Calculated properties

## TiSi2C3 (I-4m2)
LDA results
bulk modulus B0: 206 GPa

## Co₆TiTa (P6̄m2)
PBEsol results
Hill shear modulus: 123.8 GPa
VRH-averaged elastic modulus E: 319.8 GPa
elastic stiffness constant C11: 421.3 GPa
elastic stiffness constant C12: 187.9 GPa
elastic stiffness constant C13: 151.2 GPa
elastic stiffness constant C33: 486.6 GPa

## cubic SrF₂ (Fm3̄m), external pressure of 10 GPa
PBE results
calculated minimum direct energy gap: 7.512 eV

## bcc Rb, +0.8% equibiaxial strain in (111)
PBEsol results
volume per atom: 87 Å^3/atom
experimental value: unstrained Rb (Im-3m): volume 88.23 Å³/atom (77 K, diffraction)